Calculated properties

titanium orthosilicate (TiSiO4) (Cmmm, #65) (+2% uniaxial strain parallel to [001]) was studied in DFT-PBEsol, where its cell volume per atom equals 9.2 Å³/atom.

Sn2Si4C3Ge3 (P3m1, #156) was studied in rev-vdW-DF2, where its density of states within about 0.4 eV of the Fermi energy equals 0.216 states/eV per atom.

As measured, Pd (Fm-3m) has a volume of 14.71 Å³/atom (diffraction). Within GFN1-xTB (tight binding), Pd (Fm-3m) is found to have a cell volume per atom of 15.8 Å³/atom.

In4Ga2P3Sb3 (Cm, #8) was studied in MACE-MPA-0+D3(BJ) (machine-learned potential), where its bulk modulus B equals 57 GPa.

GaBNP (P-6m2, #187) was studied in DFT (LDA) (remark: doubtful), where its density of states within about 0.2 eV of the Fermi energy equals 0.223 states/eV per atom.

Experiment gives Fe0.5Co0.5 (alloy) an ordered moment of 2.9 μB (for Fe, neutron diffraction). CoFe (Amm2) was studied in optB88-vdW, where its density of states within about 0.2 eV of the Fermi energy equals 0.948 states/eV per atom, its spin polarization around the Fermi energy equals -63.05 % and its max. atomic spin moment m_s equals 2.617 μB.

A two-dimensional structure of ordered W0.5Mo0.5Te2 (+0.8% in-plane biaxial strain) was studied in WC, where its computed E_gap equals 1.01 eV.

LiAu3 (I4/mmm) was studied in DFT-PBEsol, where its density of states within about 0.2 eV of the Fermi energy equals 0.239 states/eV per atom and its average band velocity magnitude at E_F equals 10.64 10⁵ m/s.

As measured, unstrained SnO2 (rutile, P42/mnm) has a highest zone-centre phonon of 777 cm⁻¹ (single crystal, B2g mode). rutile stannic oxide (P4_2/mnm, #136) ((110) in-plane biaxial strain of +1.5%) was studied in PET-MAD-S 1.6+D3(BJ) (machine-learned potential) (remark: without LO-TO splitting), where its highest-frequency Γ mode without LO–TO splitting equals 745 cm⁻¹.

bcc gold was studied in DFT-PBE, where its average band velocity magnitude at E_F equals 13.77 10⁵ m/s, its elastic stiffness c11 equals 136.2 GPa, its elastic stiffness c12 equals 146.6 GPa and its elastic stiffness c44 equals 59.96 GPa.

Within DFT-PBEsol, cuprite-type argentous oxide ((001) in-plane biaxial strain of -1%) is found to have a strain energy of 0.026 meV/atom and a direction-averaged in-plane stress σ_ip (positive for tension) of -0.042 GPa.

Within DFT-PBE, Pt2Ir2GeSi3 (Pm, #6) is found to have a computed E_gap of 0.00 eV.